Computed values

InAlN2 (P-6m2) by PET-OMAD-S (machine-learned potential) → volume 13 Å^3/atom
rhombohedral CdZnSiGeO6 (R3, No. 146) by MACE-MPA-0 (machine-learned potential) → volume 11 Å^3/atom
monoclinic Ga4Al4N5P3 (Pm, No. 6), -2.25% uniaxial strain along [001] by MACE-MPA-0 (machine-learned potential) → volume 14 Å^3/atom
tetragonal MgGa2GeN4 (I-4, No. 82) by PET-MAD-S 1.6 (machine-learned potential) → volume 12 Å^3/atom
BiSn (Fm-3m) by DFT-PBE → volume 32 Å^3/atom
orthorhombic SnGeSe2 (Pmn2_1, No. 31) by rev-vdW-DF2 → volume 25 Å^3/atom
monoclinic W3ReS2Se6 (Pm, No. 6), +0.5% biaxial strain in the (001) plane by PBE+D3(BJ) → volume 19 Å^3/atom
trigonal MgZn5O6 (P3m1, No. 156), +0.8% biaxial strain in the (10-10) plane by MACE-MPA-0+D3(BJ) (machine-learned potential) → volume 12 Å^3/atom
tetragonal KMgP (P4/nmm, No. 129) by AM05 → volume 25 Å^3/atom
monoclinic B6N3AsP2 (Cm, No. 8), +2% biaxial strain in the (001) plane by DFT-PBEsol → volume 9 Å^3/atom
FeVAlO4 (Imma) by PBE+U → volume 11 Å^3/atom
HfZrNbN3 (P3m1) by DFT-PBE → volume 12 Å^3/atom
3R-GaSe, -0.75% biaxial strain in the (0001) plane by MACE-MPA-0+D3(BJ) (machine-learned potential) → volume 24 Å^3/atom [measured: unstrained GaSe (P63/mmc): volume = 24.13 Å³/atom (diffraction)]
monoclinic HfTi3O8 (Pm, No. 6) by PET-OMat-S (machine-learned potential) → volume 18 Å^3/atom
SnSi7 (Pmm2), at 2 GPa by WC → volume 21 Å^3/atom
orthorhombic CdZn3S2Te2 (Cmm2, No. 35), P2 order by PBE+D3(BJ) → volume 25 Å^3/atom
hexagonal TaHfC2 (P-6m2, No. 187) by PET-OMat-S (machine-learned potential) → volume 14 Å^3/atom
hexagonal Cu3Sn (P6_3/mmc, No. 194), -1.5% uniaxial strain along [1-100] by DFT-PBEsol → volume 14 Å^3/atom [measured: unstrained Cu3Sn (Cmcm): volume = 14.29 Å³/atom (293 K, diffraction)]
rhombohedral Bi2FeAlO6 (R3, No. 146), -1% biaxial strain in the (0001) plane by DFT-PBEsol (remark: not the ground state) → volume 12 Å^3/atom
monoclinic Ge5Si11 (Pm, No. 6), +0.5% biaxial strain in the (001) plane by DFT-PBE → volume 22 Å^3/atom
orthorhombic Re3B (Cmcm, No. 63), -2.25% biaxial strain in the (001) plane by CHGNet 0.3.0 (machine-learned potential) → volume 13 Å^3/atom [measured: unstrained Re3B (Cmcm): volume = 12.21 Å³/atom (diffraction)]
Ta5V2C6Si (R3m), +3% biaxial strain in the (0001) plane by DFT-PBEsol → volume 12 Å^3/atom
low cristobalite (SiO2), +3.6% biaxial strain in the (001) plane by DFT-PBEsol → volume 16 Å^3/atom [measured: unstrained SiO2 (P41212): volume = 14.27 Å³/atom (296 K, diffraction)]
Pt2Ge (P63/mmc) by DFT-r2SCAN → volume 16 Å^3/atom